First-principles data

high quartz (silicon(IV) oxide)
functional: hybrid DFT (HSE06)
calculated minimum vertical band gap: 7.615 eV
measured: SiO2 (P42/mnm): optical gap 8.75 eV (single crystal, 290 K, optical absorption threshold)

HfSnSe4 (P-3m1), (0001)-plane biaxial strain: +2%
functional: optB88-vdW
calculated minimum vertical band gap: 1.035 eV

Fr3KBr4 (Cmmm), [010] axis strained by +3%, remaining dimensions unchanged
functional: v2-sregTM
calculated minimum vertical band gap: 3.837 eV

Hf2ZrSnS8 (P1), pressure: 0.5 GPa
functional: GW (G0W0@r2SCAN)
calculated minimum vertical band gap: 1.728 eV

Al2F3 (C2/m), keeping the In2F3 lattice
functional: DFT (r2SCAN)
remark: doubtful: two programs disagree under PBEsol
calculated minimum vertical band gap: 1.178 eV

Hf3S5Se (Cm), [010]–[100] shear strain: +1.5%
functional: HSE06+D3
calculated minimum vertical band gap: 1.904 eV
direction-averaged hole mass mh (harmonic mean): 0.343 m_e
energy difference ΔE with respect to the unstrained lattice: 0.300 meV per atom
shear stress: 0.268 GPa
measured: unstrained Hf3S5Se (alloy, P-3m1): band gap 1.73 eV (300 K, optical absorption edge)

RbSO4F (P-1)
functional: M08-SO
calculated minimum vertical band gap: 9.069 eV

Sc2TlInSe4 (P2/m)
functional: revTPSS
calculated minimum vertical band gap: 0.396 eV

LaInCaTe3 (Cmcm)
functional: hybrid DFT (HSE06)
calculated minimum vertical band gap: 2.075 eV

C5H5BrClN (Pca21), at 2 GPa
functional: HLE16
calculated minimum vertical band gap: 2.632 eV

XeF2 (I4/mmm)
functional: r2SCANh
calculated minimum vertical band gap: 4.504 eV

W2TiS5Te (Cm), (001)-plane biaxial strain: +0.5%
functional: rev-vdW-DF2
calculated minimum vertical band gap: 0.303 eV

CS2 (P42/mnm)
functional: HSE06+D3
calculated minimum vertical band gap: 4.058 eV

C2I4O2Pt2 (C2/c), pressure: 1 GPa
functional: DD-r2SCANH
calculated minimum vertical band gap: 2.954 eV

Ba2PbO2S2 (P2_1/m), keeping the Ba2GeO2S2 lattice
functional: hybrid DFT (HSE06)
calculated minimum vertical band gap: 2.190 eV

MgZn5S3Te3 (P3m1)
functional: DFT (PBEsol)
calculated minimum vertical band gap: 0.426 eV

In2TeS (Ima2), (001)-plane biaxial strain: +2.4%
functional: DFT (r2SCAN)
calculated minimum vertical band gap: 0.373 eV

Cs3K3H4F2 (C2)
functional: BEEF-vdW
calculated minimum vertical band gap: 3.265 eV

wurtzite-stannite copper cadmium germanium sulfide, (010)-plane biaxial strain: -1%
functional: DFT (PBEsol)
calculated minimum vertical band gap: 0.505 eV
measured: unstrained Cu2CdGeS4 (orthorhombic wurtzite-like, Pmn21): band gap 2.05 eV (quoted from earlier experiment)

bismuth tungsten oxide (Aea2), (001)-plane biaxial strain: -4.5%
functional: GAM
calculated minimum vertical band gap: 2.137 eV

InAl3P3Sb (Pmm2), [001] axis strained uniaxially by +1%
functional: rSCAN
calculated minimum vertical band gap: 1.232 eV

orthorhombic germanium(II) selenide, (001)-plane biaxial strain: +1.5%
functional: PBEsol0
calculated minimum vertical band gap: 2.082 eV
measured: unstrained GeSe (orthorhombic layered, Pnma): smallest direct gap 1.21 eV (300 K, photoreflectance)

Rb2K2AuBr2Cl (P2/m), (001)-plane biaxial strain: +3.6%
functional: revPBE0
calculated minimum vertical band gap: 4.630 eV

K2MgIBr3 (Immm), at 1.5 GPa
functional: DFT-LDA
calculated minimum vertical band gap: 3.600 eV